Simulation summary

Br$_3$CdTl(001) surface in Pnma, 15.2 Å thick film; r2SCAN+SOC (remark: doubtful: it includes the strain energy of another functional's geometry); surface energy: 0.11 J/m2
Sc4BiSb2 in I-42d, Ge substituting for Sb, 1 in 8; DFT-HSE06 (remark: doubtful: it includes the strain energy of another functional's geometry); substitution energy: 0.26 eV
ScSe$_8$Zr$_4$ in R-3m, neutral vacancy on the zirconium sublattice (V$_{\mathrm{Zr}}$) (site 1 of 2), 26 atoms per supercell; DFT-PBEsol; density of states within about 0.4 eV of the Fermi level: 0.228 states/eV per atom
Pt$_2$Sn$_3$ in P6$_3$/mmc, rhodium incorporated on the tin sublattice (Rh$_{\mathrm{Sn}}$) (6-fold site), 16.7% Rh doping; DFT-PBEsol; density of states within about 0.4 eV of the Fermi level: 0.492 states/eV per atom
RuCoCu in P-3m1; DFT-HSE06; net magnetic moment: 1.07 μB/atom
SSn$_2$Te(010) surface in Pmc2$_1$, 4.6 Å thick film; PET-OMAD-S (machine-learned potential) (remark: doubtful: the cells may differ in a second way, such as a distortion that only some of them made, so their differences needn't come from the stated change); surface energy: 0.20 J/m2
CaCuLaSSe$_2$ in Cmcm, scandium incorporated on the calcium sublattice (Sc$_{\mathrm{Ca}}$), 1/6 substitution; DFT-r2SCAN; substitution energy: 1.74 eV
GeMn$_2$SiSr in Cmcm; SevenNet-l3i5 (machine-learned potential) (remark: doubtful: it relaxed to a cell whose proportions differ from the given one's by over 8%); shear modulus (Hill average): 39.65 GPa; Young's modulus (Hill average): 97.44 GPa; highest zone-centre vibration of the computed cell: 329.1 cm⁻¹; energy of mixing from SrMn2Ge2 and SrMn2Si2 in the I4/mmm structure: -6.383 meV/atom; Poisson's ratio (Hill average): 0.229; longitudinal speed of sound in a polycrystal: 4.598 km/s
F$_6$MoNa in Fm-3m; MACE-MPA-0 (machine-learned potential); volume: 20.1 Å³/atom; vs experiment: volume 17.19 Å³/atom (diffraction)
La$_4$O in R-3m, nitrogen incorporated on the oxygen sublattice (N$_{\mathrm{O}}$), 1/7 substitution; DFT-r2SCAN; substitution energy: 3.21 eV
Br$_2$Cs$_2$I$_4$Nb(110) surface in C2/m, 6.8 Å thick film; DFT-r2SCAN; surface energy: 0.10 J/m2
CdMgSe$_2$ in R-3m; HSEsol; computed band gap: 1.37 eV
MnAu4Al2 in I4/mmm, Mg substituting for Mn, 1 in 4; DFT-PBEsol; density of states within about 0.4 eV of the Fermi level: 0.393 states/eV per atom; spin polarisation near the Fermi level: -6.09 %; net spin moment of the cell: 3.693 μB; largest spin moment on one atom: 3.646 μB
Au$_2$CaGa$_4$Y in Amm2, magnesium incorporated on the calcium sublattice (Mg$_{\mathrm{Ca}}$), 1/4 substitution; PET-OMAD-S (machine-learned potential); substitution energy: 1.16 eV
Ba$_2$Ir$_3$O$_9$ in I23; vdW-DF; density of states within about 0.4 eV of the Fermi level: 0.549 states/eV per atom
BPt$_2$Yb(11-20) surface in P6$_2$22, 6.2 Å thick film; DFT-r2SCAN (remark: doubtful); density of states within about 0.2 eV of the Fermi level: 3.122 states/eV per atom
GeN$_4$Si$_2$ in P2$_1$/m; DD-r2SCANH; computed widest gap near the Fermi level: 6.107 eV; computed gap between filled and empty levels: 6.107 eV
Al$_4$AsGa$_2$N$_5$ in Cm, oxygen incorporated on the nitrogen sublattice (O$_{\mathrm{N}}$) (site 2 of 5), 1/10 substitution; DFT-PBEsol; substitution energy: -2.36 eV
CHf$_4$N$_3$ in P4/mmm, neutral vacancy on the carbon sublattice (V$_{\mathrm{C}}$), 32-atom host supercell, chemical potentials taken from the elemental phases; DFT-r2SCAN; formation energy: 2.10 eV
4H-NbSe2 in P-6m2, Br substituting for Se (site 1 of 4), 1 in 24; r2SCAN+D3(BJ); substitution energy: -0.63 eV
GaInS$_2$Se in Cmc2$_1$, sheet, thickness of 2 layers; HSE06+D3; electron affinity: 4.31 eV
AuRbTe(11-20) surface in P6$_3$/mmc, 4.7 Å thick film; DFT-PBEsol; ionization energy: 3.60 eV
CoHf$_2$Ni$_3$Si$_4$ in P-4m2, bismuth incorporated on the silicon sublattice (Bi$_{\mathrm{Si}}$) (next to 2 Co, 2 Ni and 1 Si), 6.25% Bi doping; DFT-PBEsol; density of states within about 0.4 eV of the Fermi level: 0.584 states/eV per atom; spin polarisation near the Fermi level: -0.81 %; largest spin moment on one atom: 0.454 μB
PtSnY in P31m, tantalum incorporated on the yttrium sublattice (Ta$_{\mathrm{Y}}$), 1/9 substitution; DFT-PBEsol; substitution energy: 2.62 eV
Sr4AsP3F4 in Cm; r2SCAN+D3(BJ); density of states within about 0.4 eV of the Fermi level: 0.148 states/eV per atom; energy of mixing from SrAsF and SrPF in the Cmcm structure: 2.821 meV/atom
Cd$_3$S$_2$Te in Fdd2, bismuth incorporated on the tellurium sublattice (Bi$_{\mathrm{Te}}$), 1/4 substitution; vdW-DF-cx (remark: doubtful); net spin moment of the cell: 0.333 μB; largest spin moment on one atom: 0.160 μB
NPdTi$_2$(11-20) surface in R-3m, 4.4 Å thick film; r2SCAN+D3(BJ); work function: 3.63 eV
BiHfTe in R-3m; optB88-vdW; computed band gap: 0.00 eV
quadruple perovskite Cr$_4$Cu$_3$LaO$_{12}$, boron incorporated on the oxygen sublattice (B$_{\mathrm{O}}$), 1/24 substitution; r2SCAN+rVV10 (remark: doubtful); density of states within about 0.4 eV of the Fermi level: 0.361 states/eV per atom; spin polarisation near the Fermi level: 83.31 %; net spin moment of the cell: 23 μB; largest spin moment on one atom: 2.332 μB
NiPSc(001) surface in Pnma, 10.5 Å thick film; DFT-r2SCAN; work function: 2.89 eV
magnesium orthovanadate (Mg$_3$V$_2$O$_8$) in R-3m, niobium incorporated on the vanadium sublattice (Nb$_{\mathrm{V}}$), 1/4 substitution; DFT-HSE06; computed widest gap near the Fermi level: 4.894 eV; computed gap between filled and empty levels: 4.894 eV; vs experiment: undoped Mg3V2O8 (Cmce): optical gap 3.85 eV (fundamental absorption boundary, optical absorption)
Ge$_2$Mg$_2$Se$_3$Te in Cm; B3LYP; median energy of the optical transitions: 3.984 eV